Computed values

r²SCAN+D3(BJ) predicts that WCl$_{3}$Br (C2/m) (under 1 GPa pressure) has a lattice constant a of 11.81 Å, a lattice constant b of 6.574 Å, a lattice constant c of 7.924 Å, a density of 5.271 g/cm³, a mean distance to the nearest neighbour of 2.376 Å and a shortest distance from Br to its first shell of neighbours of 2.645 Å. DFT-HSE06 predicts that RbMgCrCl6 (P312) (remark: doubtful: two programs disagree under PBEsol) has a mean electron effective mass of 6.34 m_e. DFT-r2SCAN gives AuCu$_{2}$GeTe$_{4}$ (Aem2) a volume of 27.4 Å³/atom. DFT-HSE06 predicts that Bi$_{2}$O$_{2}$S (bismuth oxysulfide) (Pnnm) has a calculated band gap of 1.60 eV. DFT-r2SCAN gives CoNi$_{6}$Sb (P4/mmm) a volume of 11.6 Å³/atom. RPA@r²SCAN gives CaTaN$_{2}$ (I4$_{1}$/amd) a formation energy of -1.09 eV/atom. As measured, CaTaN2 (R-3m) has a formation enthalpy of -643.7 kJ/mol, or -1.668 eV/atom (powder, high-temperature oxide melt drop solution calorimetry). DFT-HSE06 gives SrLa$_{2}$SnO$_{6}$ (R3) (biaxially strained by +2% in the (0001) plane) a strain normal to the (0001) plane of -2.266 %. DFT-HSE06 gives MgScAlTe4 (I-4) a calculated smallest direct gap of 2.514 eV and a hole mass (harmonic mean over directions) of 0.933 m_e.